Computed values

[r²SCAN] triclinic C₁₄H₁₈Br₂At₂N₂ (P1̄), uniaxially strained by +1.5% along [100]: cell volume per atom = 13.4 Å3/atom
[r2SCAN+SOC] hexagonal WC (P6̄m2), (112̄0) in-plane biaxial strain of +1.5%: cell volume per atom = 10.6 Å3/atom; vs observed: unstrained WC (P-6m2): volume 10.38 Å³/atom (300 K, diffraction)
[GGA-PBEsol] cubic ordered KTa₀.₅Nb₀.₅O₃ (Fm3̄m): cell volume per atom = 12.7 Å3/atom
[SevenNet-0 (machine-learned potential)] monoclinic Ga₆PAs₅ (C2), uniaxially strained by +1% along [100]: cell volume per atom = 23.3 Å3/atom
[GGA-PBEsol] cubic TiNi₂Al (Fm3̄m): cell volume per atom = 12.4 Å3/atom
[MACE-MPA-0 (machine-learned potential)] rhombohedral Ba₂OsBiO₆ (R3̄): cell volume per atom = 15.9 Å3/atom
[MACE-MPA-0 (machine-learned potential)] tetragonal Lu₂SbO₂ (I4/mmm): cell volume per atom = 18.4 Å3/atom
[rev-vdW-DF2] rhombohedral ordered BiSbSe₁.₅Te₁.₅ (R3̄m), R3̄m ordered phase, 0% dissimilar pairs: cell volume per atom = 30.7 Å3/atom
[r²SCAN] rhombohedral YCr₂AlO₆ (R3), R3 ordered phase, 62% dissimilar pairs (remark: not the ground state): cell volume per atom = 10.3 Å3/atom
[revTPSS] LiTiRhPb (F-43m): cell volume per atom = 15.8 Å3/atom
[r²SCAN] Nb8Co4SnSb3 (Cm): cell volume per atom = 17.6 Å3/atom
[PET-OMAD-S (machine-learned potential)] tetragonal NbRh₄Al₅ (P4/mmm): cell volume per atom = 13.8 Å3/atom